DFT results

When FeNb10Re (space group No. 139) is calculated with TM, the net magnetic moment is 0.0 μB per atom.

When F6NiSn (space group No. 148) (at 10 gigapascals) is calculated with PBEsol, the net magnetic moment is 0.2 μB per atom.

We ran AM05 on CoGaMn2 (space group No. 99) (lattice parameters set to Mn2CoAl values) (remark: doubtful) and found that its net magnetic moment is 0.5 μB per atom. In the lab, unstrained CoGaMn2 (F-43m) shows a saturation moment per atom of 0.505 μB (polycrystal, SQUID magnetometry at 5 K in 5 T).

We ran HISS on N3VZr2 (space group No. 12) and found that its net magnetic moment is 0.4 μB per atom.

We ran PBEsol+SOC on CeHSe (space group No. 194) and found that its net magnetic moment is 0.3 μB per atom.

When I4MgV (space group No. 10) is calculated with LDA, the net magnetic moment is 0.5 μB per atom.

When CrCoNi2 (space group P4/mmm) (on the lattice of CrCoPt2) is calculated with r2SCAN, the net magnetic moment is 1.7 μB per atom.

When Co4LuYb (space group No. 119) is calculated with PBEsol (remark: doubtful), the net magnetic moment is 0.8 μB per atom.

When Ir2Ni (space group No. 164) (lattice parameters set to RuIr2 values) is calculated with LDA (VWN), the net magnetic moment is 0.1 μB per atom.

We ran LDA on Cs2FI3V (space group No. 71) and found that its net magnetic moment is 0.4 μB per atom.

When Cu3Ni (space group No. 225) (lattice parameters set to Cu3Al values) is calculated with r2SCAN, the net magnetic moment is 0.0 μB per atom.

We ran PBEsol on Fe2MoSi (space group No. 139) and found that its net magnetic moment is 0.4 μB per atom.

We ran r2SCAN on AlCo4Ga5Rh2 (space group No. 139) and found that its net magnetic moment is 0.2 μB per atom.

We ran HSE06 on CrGa2S4 (space group No. 164) and found that its net magnetic moment is 0.6 μB per atom.

We ran PBEsol+SOC on S6TiVZr (space group No. 156) and found that its net magnetic moment is 0.1 μB per atom.

We ran HSE06 on Co4NiSc5 (space group No. 123) (+2.4% uniaxial deformation along [100]) (remark: doubtful: the cells may be in different spin or electronic states, so their differences needn't come from the stated change) and found that its net magnetic moment is 0.1 μB per atom.